Ni3In2Se2 (space group R-3m) | GGA-PBE | density: 7.57 g/cm³ | energy above competing phases: -15 meV/atom | cohesive energy: 3.76 eV/atom | states at Fermi level: 0.62 per eV per atom
Sr3Lu8CdO16 (space group Pm) | HSE06 hybrid DFT | calculated least direct gap: 4.15 eV | density: 8.72 g/cm³ | energy above competing phases: 31 meV/atom
CaFeSiB3 (space group I4/mmm) | r2SCAN meta-GGA | formation energy: -0.39 eV per atom
KLi2(OH)3 (space group Ama2) | r2SCAN+rVV10 | formation energy: -1.62 eV per atom
Ti2Fe3Al2 (space group P6/mmm) | GGA-PBE | density: 5.52 g/cm³ | energy above competing phases: 193 meV/atom | cohesive energy: 4.85 eV/atom | states at Fermi level: 0.76 per eV per atom
CsNaCl2 (space group Fddd) | GGA-PBE | formation energy: -1.83 eV per atom
NaNiRuO4 (space group P-1) | r2SCAN meta-GGA | formation energy: -1.33 eV per atom
AlRuO4 (space group I41md) | HSE06 hybrid DFT | calculated least direct gap: 1.46 eV
defect chalcopyrite zinc indium telluride | r2SCAN with spin-orbit coupling | split-off energy of the valence edge in r2SCAN: 0.805 eV | spin splitting at the valence edge in r2SCAN: 1 meV | Rashba coefficient of the valence edge in r2SCAN: 0.18 eV Å | spin splitting at the conduction edge in r2SCAN: 2 meV | Rashba coefficient of the conduction edge in r2SCAN: 0.25 eV Å
BaY2CoO5 (space group Immm) | r2SCAN+U | volume: 13.9 Å³ per atom; vs experiment: BaY2CoO5 (Pnma): volume = 13.78 Å³/atom (diffraction)
KCuO (space group I4/mmm) | HSE06 hybrid DFT | volume: 20.1 Å³ per atom; vs experiment: volume = 19.82 Å³/atom (diffraction)
thallium calcium chloride (TlCaCl3) (space group Cmcm) | G0W0 with spin-orbit coupling | calculated band gap: 6.20 eV